First-principles data

Within GGA-PBE, cubic Hf2 La1 Na1 O6 [Fm-3m, #225] (remark: doubtful) is found to have a harmonic mean of the directional hole effective masses of 1.500 mₑ.

monoclinic Mo2 W5 [C2/m, #12] (-1.6% biaxial strain in the (010) plane) was studied in GGA-PBE, where its N(E) within ~0.2 eV of EF equals 0.510 states/eV per atom, its strain energy Es equals 12.81 meV/atom and its mean in-plane stress σ∥ (positive = tensile) equals -8.316 GPa.

An isolated sheet of Bi1 Sb1 Te3 (+3% biaxial strain in its plane) was studied in rSCAN, where its electron effective mass m* equals 0.10 mₑ.

Within r2SCAN+D3(BJ), monoclinic Ga1 Sb1 Se2 Te1 [C2/m, #12] (+2% biaxial strain in the (100) plane) is found to have a longest Se–neighbour distance in the first coordination sphere of 2.828 angstrom and a perpendicular strain ε⊥ along the (100) normal of -2.135 %.

trigonal Al1 As2 Ga2 P1 [P3m1, #156] (+1.5% biaxial strain in the (11-20) plane) was studied in HSE06@PBE, where its theoretical direct band gap equals 1.591 eV.

ScLuAl2O6 [I-42m] was studied in r²SCAN, where its ΔHf equals -3.5 eV/atom.

Within DFT-LDA, monoclinic Nb3 O8 W1 [C2/m, #12] is found to have a N(E) within ~0.4 eV of EF of 0.452 states/eV per atom.

rhombohedral Al3 N7 Sc4 [R-3m, #166] (-2% biaxial strain in the (0001) plane) was studied in r²SCAN, where its lattice constant a equals 2.997 angstrom, its cell parameter along the c axis equals 52.66 angstrom, its density equals 4.365 g/cm³, its average nearest-neighbor distance equals 2.118 angstrom, its shortest bond length from Al to its first coordination sphere equals 2.063 angstrom and its longest Al–neighbour distance in the first coordination sphere equals 2.083 angstrom.

tetragonal O6 Pb2 Sn1 Ti1 [P4/mmm, #123] (at 5 GPa) was studied in GLLB-SC, where its theoretical band gap equals 3.4 eV.

Within GFN1-xTB (tight binding), alpha-silicon nitride [P31c, #159] (-3.6% biaxial strain in the (0001) plane) is found to have a theoretical band gap of 5.3 eV. In experiments on unstrained Si3N4 (P31c), the optical gap is 5.6 eV (powder, diffuse reflectance edge).

2H-tungsten diselenide [P6_3/mmc, #194] (+1% uniaxial strain along [1-100]) was studied in GFN1-xTB (tight binding), where its volume per atom equals 19 Å³/atom. When unstrained WSe2 (P63/mmc) is measured, the volume is 20.15 Å³/atom (diffraction).

AlB2P3 [P-6m2] was studied in MACE-MPA-0 (machine-learned potential) (remark: doubtful: it includes the strain energy of another functional's geometry), where its ΔHf equals 0.0 eV/atom.

trigonal S1 Se1 Sn1 [P-3m1, #164] was studied in DFT-LDA, where its volume per atom equals 23 Å³/atom.

rhombohedral C5 Hf4 V1 [R-3m, #166] was studied in r²SCAN, where its N(E) within ~0.2 eV of EF equals 0.254 states/eV per atom.

Within GGA-PBE, zinc-blende gallium phosphide [F-43m, #216] (+1.2% biaxial strain in the (001) plane) is found to have a volume per atom of 21 Å³/atom. Experimentally, unstrained GaP (F-43m) has a volume of 20.24 Å³/atom (diffraction).

Within DFT-LDA, hexagonal close-packed silver (-1% biaxial strain in the (0001) plane) is found to have a volume per atom of 16 Å³/atom. In the lab, unstrained Ag (P63/mmc) shows a volume of 17.81 Å³/atom (diffraction).

Within GGA-PBE, Sn2Ge3 [R-3m] is found to have a N(E) within ~0.2 eV of EF of 0.070 states/eV per atom.

Within GGA-PBE, orthorhombic Co1 Mo1 Nb1 Ru1 [Pmmm, #47] (+1.2% biaxial strain in the (001) plane) is found to have a volume per atom of 15 Å³/atom.

Sn4C3Ge [P3m1] was studied in r2SCAN+rVV10 (remark: doubtful: it includes the strain energy of another functional's geometry), where its ΔHf equals 0.7 eV/atom.

rhombohedral Mg2 O6 Si1 Sn1 [R3, #146] was studied in SevenNet-0+D3(BJ) (machine-learned potential), where its bulk modulus K equals 165 GPa.

tetragonal N5 Sc4 Y1 [I4/mmm, #139] (-0.5% uniaxial strain along [001]) was studied in GGA-PBE, where its N(E) within ~0.2 eV of EF equals 0.022 states/eV per atom, its strain energy Es equals 0.318 meV/atom and its stress along the uniaxial loading direction (positive for tension) equals -1.710 GPa.

monoclinic Pb2 S3 Se1 Sn2 [Pm, #6] (+1.5% shear strain between [010] and [100]) was studied in GGA-PBEsol, where its strain energy Es equals 0.595 meV/atom and its shear stress τ equals 0.500 GPa.

Within GGA-PBEsol, monoclinic Ge1 O7 Si1 Y2 [Cm, #8] (-2% uniaxial strain along [010]) is found to have a theoretical band gap of 4.5 eV.

Within r2SCAN+D3(BJ), orthorhombic antimony triselenide (+3% biaxial strain in the (100) plane) is found to have a lattice constant a of 11.69 angstrom, a cell length b of 4.106 angstrom, a cell parameter along the c axis of 11.87 angstrom, a density of 5.600 g/cm³, an average nearest-neighbor distance of 2.636 angstrom and a shortest bond length from Se to its first coordination sphere of 2.594 angstrom. Measurements on Sb2Se3 (Pnma) find a = 11.68 Å (300 K, on the paper's own axes). Measurements on unstrained Sb2Se3 (Pnma) find a density of 5.81 g/cm³ (300 K).